Simulation summary

Task: estimate the r2SCAN+rVV10 result for trigonal Ge2Ga2S5 (P-3m1) (-3.6% isotropic strain within the (0001) plane).
Answer: DOS near E_F (about ±0.2 eV) 0.141 states/eV per atom, elastic strain energy 25.07 meV atom⁻¹ and avg. in-plane stress (+ = tension) -6.162 GPa

Task: estimate the LDA+U result for Mg2SO4 (P2/c) (remark: doubtful).
Answer: electron band mass 0.49 m₀

Q: What does r2SCAN+D3(BJ) give for C4H10N2O4 (Pccn) (-1% biaxial strain in the (010) plane)?
A: The unit-cell edge length a is 7.549 Å, the unit-cell parameter b is 8.598 Å, the unit-cell parameter c is 10.12 Å, the calculated density is 1.518 g cm⁻³, the mean NN distance is 1.119 Å and the shortest O nearest-neighbour distance is 1.247 Å.
As measured, C4H10N2O4 (Pccn) has a = 7.782, b = 8.642, c = 10.23 Å (293 K, diffraction, on the paper's own axes).

Task: estimate the r²SCAN result for cubic Ca6AlFeO2 (Fm-3m) (remark: doubtful).
Answer: total magnetic moment per atom 0.32 μB/atom

Q: What does CHGNet 0.3.0 (machine-learned potential) give for orthorhombic RuSb (Pnma) (+2.4% biaxial strain parallel to (010), zero out-of-plane strain) (remark: doubtful: it relaxed to a cell whose proportions differ from the given one's by over 8%)?
A: The elastic strain energy is 13.25 meV atom⁻¹ and the avg. in-plane stress (+ = tension) is 4.743 GPa.

Q: What does MACE-MPA-0 (machine-learned potential) give for monoclinic LiY2RuO6 (P2_1/c)?
A: The heat of formation is -2.59 eV per atom.

Q: What does GAM give for monoclinic FrAg2CuSe2 (C2/m)?
A: The heat of formation is -0.39 eV per atom.

Task: estimate the MACE-MPA-0+D3(BJ) (machine-learned potential) result for rhombohedral Cd2SiGeO6 (R-3) (R-3 ordering, 100% unlike pairs).
Answer: heat of formation -1.93 eV per atom

Q: What does GGA-PBEsol give for Co2Pt (C2/m) (spins parallel)?
A: The theoretical VBM–CBM gap is 0.00 eV.

Task: estimate the rigid-ion Morse (force field) result for Sr3ZnO4 (Amm2) (remark: without LO-TO splitting).
Answer: maximum zone-center phonon frequency (no LO-TO splitting) 543 cm-1

Q: What does rVV10 give for triclinic C18H10Se4 (P-1)?
A: The bulk modulus B_0 is 15 GPa.

Task: estimate the DFT-LDA result for tetragonal Cu2InMnSe4 (I-42m) (remark: doubtful: it includes the strain energy of another functional's geometry).
Answer: heat of formation -0.18 eV per atom